DFT results

formula; space group; case; theory; remark; result; experimental value
TiNbRu2; Fm-3m; at 5 GPa; PBE; doubtful; mean density of states in a window of roughly ±0.2 eV centred on EF 0.866 states/eV per atom; -
alpha-Co; P63/mmc; at 20 gigapascals; MEAM (force field); -; mean atomic volume 10.2 A^3/atom; Co (P63/mmc) at ambient pressure: volume 11.08 Å³/atom (diffraction)
Cl6CsCuInRb; F-43m; -; PET-MAD-S 1.6 (machine-learned potential); without LO-TO splitting; highest optical phonon frequency at Γ 270 cm^-1; -
Cd2SeTe; P-4m2; under biaxial strain of -3% in the (001) plane; CHGNet 0.3.0 (machine-learned potential); without LO-TO splitting; highest optical phonon frequency at Γ 139 cm^-1; -